Calculated properties

[PBE+D3(BJ)] triclinic ordered BiSbSe₁.₅Te₁.₅ (P1, triclinic): calculated largest gap near EF = 0.233 eV, calculated energy gap between occupied and unoccupied states = 0.233 eV
[GGA-PBEsol] monoclinic ordered Si₁.₅Ge₁.₅N₄ (Pm, monoclinic), Bi_Ge (site 1 of 3), 1/6 substitution: calculated largest gap near EF = 1.182 eV, calculated energy gap between occupied and unoccupied states = 0.000 eV
[HSE06@PBE] CuAu-ordered Ga₀.₅Al₀.₅N, Ga_Al⁰, 32-atom supercell: calculated largest gap near EF = 4.073 eV, calculated energy gap between occupied and unoccupied states = 4.073 eV
[GGA-PBEsol] rhombohedral ordered Mg₀.₅Cd₀.₅SnO₃ (R3, rhombohedral), V_Sn⁰ (site 2 of 2), 40-atom supercell: calculated largest gap near EF = 1.306 eV, calculated energy gap between occupied and unoccupied states = 0.000 eV
[r²SCAN] ReSTe (I-4m2): calculated largest gap near EF = 0.230 eV, calculated energy gap between occupied and unoccupied states = 0.230 eV
[LDA] rhombohedral Al₂SbBi (R3m, rhombohedral): calculated largest gap near EF = 0.563 eV, calculated energy gap between occupied and unoccupied states = 0.563 eV
[r2SCANh] HfSnO4 (P-4m2), Ta substituting for Sn, 1 in 4 (remark: doubtful: the moment doesn't fit the electron count, so bands are partly filled on this k-mesh): calculated largest gap near EF = 1.887 eV, calculated energy gap between occupied and unoccupied states = 0.000 eV, total spin magnetic moment of the cell = 0.750 μB, max. atomic spin moment ms = 0.321 μB
[PBEsol0] tetragonal lead titanate, Ba_Pb, 1/6 substitution: calculated largest gap near EF = 3.700 eV, calculated energy gap between occupied and unoccupied states = 3.700 eV
[HSE] AgBiAsI (R3m), neutral I-on-Bi antisite, 28-atom cell (remark: doubtful): calculated largest gap near EF = 0.545 eV
[HSE06@PBE] monoclinic ordered Sn₀.₅Si₀.₅SSe (Pm, monoclinic), V_S⁰ (next to 1 Si and 2 Sn), 24-atom supercell: calculated largest gap near EF = 0.804 eV, calculated energy gap between occupied and unoccupied states = 0.804 eV
[GGA-PBE] orthorhombic tantalum pentoxide (Ta₂O₅) (Pmmn, orthorhombic), N_O (site 2 of 3), 10% N substitution: calculated largest gap near EF = 0.724 eV, calculated energy gap between occupied and unoccupied states = 0.000 eV; vs experiment: undoped Ta2O5 (phase not stated): band gap 4.2 eV (300 K)
[PBE0] rhombohedral ordered Mg₀.₅Cd₀.₅Te (R3m, rhombohedral), Ga_Cd, 1/7 substitution: calculated largest gap near EF = 1.254 eV, calculated energy gap between occupied and unoccupied states = 0.523 eV
[r²SCAN] 2H-silicon carbide, Si_C⁰, biaxially strained by +1.5% in the (0001) plane, cell of 36 atoms: calculated largest gap near EF = 2.184 eV, calculated energy gap between occupied and unoccupied states = 2.184 eV; vs experiment: undoped SiC (2H, P63mc): band gap 3.33 eV
[HSE] Al2O3 (R3m), neutral Al vacancy (5-fold site), 35-atom cell: calculated largest gap near EF = 3.964 eV, calculated energy gap between occupied and unoccupied states = 0.647 eV, total spin magnetic moment of the cell = 3 μB, max. atomic spin moment ms = 0.617 μB; vs experiment: undoped Al2O3 (R-3c): band gap 9.0 eV
[GGA-PBE] orthorhombic ordered Hf₀.₅Ti₀.₅O₂ (Pmma, orthorhombic), Nb_Ti, 1/4 substitution: calculated largest gap near EF = 2.239 eV, calculated energy gap between occupied and unoccupied states = 0.000 eV; vs experiment: Hf0.5Ti0.5O2 (orthorhombic, Pbcn): optical gap 3.42 eV (film, annealed, indirect allowed transition, XPS Hf:Ti 0.38:0.62, optical absorption)
[HSEsol] cubic ordered BaZr₀.₅Ti₀.₅O₃ (Fm-3m, cubic), V_Ba⁰, 40-atom supercell (remark: doubtful: the moment doesn't fit the electron count, so bands are partly filled on this k-mesh): calculated largest gap near EF = 3.734 eV, calculated energy gap between occupied and unoccupied states = 0.000 eV, total spin magnetic moment of the cell = 1 μB, max. atomic spin moment ms = 0.056 μB; vs experiment: undoped BaZr0.5Ti0.5O3 (alloy, Pm-3m): band gap 3.3 eV (diffuse reflectance)
[GGA-PBEsol] cubic ordered Mg₀.₇₅Zn₀.₂₅O (Pm-3m, cubic), Zn_Mg⁰, 32-atom supercell: calculated largest gap near EF = 2.120 eV, calculated energy gap between occupied and unoccupied states = 2.120 eV
[AM05] alpha-silicon nitride, V_N⁰ (site 4 of 4), 28-atom supercell: calculated largest gap near EF = 2.755 eV, calculated energy gap between occupied and unoccupied states = 0.000 eV; vs experiment: undoped Si3N4 (P31c): optical gap 5.6 eV (powder, diffuse reflectance edge)
[r²SCAN] monoclinic zirconium diselenide (ZrSe₂) (P2₁/c, monoclinic), As_Se (4-fold site), 1/16 substitution: calculated largest gap near EF = 0.431 eV, calculated energy gap between occupied and unoccupied states = 0.000 eV; vs experiment: undoped ZrSe2 (P-3m1): band gap 1.12 eV (single crystal, optical absorption)
[GGA-PBEsol] orthorhombic ordered Ta₁.₅Nb₀.₅O₅ (Amm2, orthorhombic), V_Ta⁰ (site 2 of 3), 28-atom supercell: calculated largest gap near EF = 1.139 eV, calculated energy gap between occupied and unoccupied states = 0.044 eV
[GGA-PBEsol] indium phosphide (InP), V_P⁰, 32-atom supercell: calculated largest gap near EF = 0.747 eV, calculated energy gap between occupied and unoccupied states = 0.000 eV; vs experiment: undoped InP (cubic (-43m), F-43m): band gap 1.35 eV
[HSE] rhombohedral scandium aluminate (ScAlO₃) (R32, rhombohedral), In_Sc, 1/8 substitution: calculated largest gap near EF = 6.401 eV, calculated energy gap between occupied and unoccupied states = 6.401 eV
[HSE06@PBE] alpha-quartz silica: calculated largest gap near EF = 7.537 eV, calculated energy gap between occupied and unoccupied states = 7.537 eV; vs experiment: band gap 9.0 eV (quartz, approximate)
[HSE06@PBE] InGaZnO4 (R3m), Cd substituting for Zn, 1 in 7: calculated largest gap near EF = 2.668 eV, calculated energy gap between occupied and unoccupied states = 2.668 eV; vs experiment: undoped InGaZnO4 (R-3m): band gap 3.27 eV (powder, optical gap)